Calculated properties

formula & space group & case & theory & volume per atom [A^3/atom] & measured \\
\hline
rhombohedral Bi$_2$Se$_3$ & - & - & PBE+D3(BJ) & 28.1 & volume 28.38 Å³/atom (diffraction) \\
CoCuHf$_4$ & C2/m & uniaxial strain ∥ [010]: +1.5% & GGA-PBE & 18.4 & - \\
GeMnS$_2$ & C2/m & (001) biaxial strain, ε = -1.5% & MACE-MPA-0 (machine-learned potential) & 18.7 & - \\
PdWSe4 & P2/m & - & vdW-DF-cx & 21.2 & - \\